With DFT (LDA), we obtain for InLaSe2 (Amm2) a volume per atom of 24.8 Å³ per atom.
Calculations on Al2Se5 (C2/m) with HSE06+D3(BJ) yield a volume per atom of 23.3 Å³ per atom.
With PET-OMat-S (machine-learned potential), we obtain for SnZnAg2STe3 (Cm) a volume per atom of 30.5 Å³ per atom.
Calculations on AlGa2Ca4 (R-3m) with DFT-PBEsol yield a volume per atom of 26.9 Å³ per atom.
Calculations on MgV2O6 (C2/m) with DFT-r2SCAN yield a volume per atom of 13.0 Å³ per atom. When it is measured, the volume is 11.28 Å³/atom (diffraction).
Calculations on Ti2LaNaO6 (C2/m) with DFT-PBEsol yield a volume per atom of 15.8 Å³ per atom.
With DFT-PBEsol, we obtain for Co2LaB2 (I4/mmm) ((001) plane strained biaxially by -1%) a volume per atom of 12.7 Å³ per atom.
With TPSS, we obtain for Zn6NbHf (P4/mmm) a volume per atom of 15.2 Å³ per atom.
With MS-B86bl, we obtain for V3W (Cmcm) a volume per atom of 13.9 Å³ per atom.
Calculations on SrAl2TiO6 (R-3) with PET-OMat-S (machine-learned potential) yield a volume per atom of 12.9 Å³ per atom.
Calculations on CaS (R3m) with PET-MAD-S 1.6 (machine-learned potential) yield a volume per atom of 23.4 Å³ per atom. As measured, CaS (Fm-3m) has a volume of 23.03 Å³/atom (diffraction).
Calculations on Sn4SSeTe2 (R-3m) with DFT-r2SCAN yield a volume per atom of 28.9 Å³ per atom.
Calculations on CuHg2AlTe4 (Cm) with DFT-r2SCAN yield a volume per atom of 31.2 Å³ per atom.
Calculations on GeSi5 (I-4m2) (1 GPa) with DFT-r2SCAN yield a volume per atom of 20.3 Å³ per atom.
Calculations on AlGa5P2Sb4 (P3m1) with DFT-HSE06 yield a volume per atom of 26.1 Å³ per atom.
Calculations on Hg5PbSe2Te4 (Cm) (2 GPa) with DFT-PBEsol yield a volume per atom of 32.2 Å³ per atom.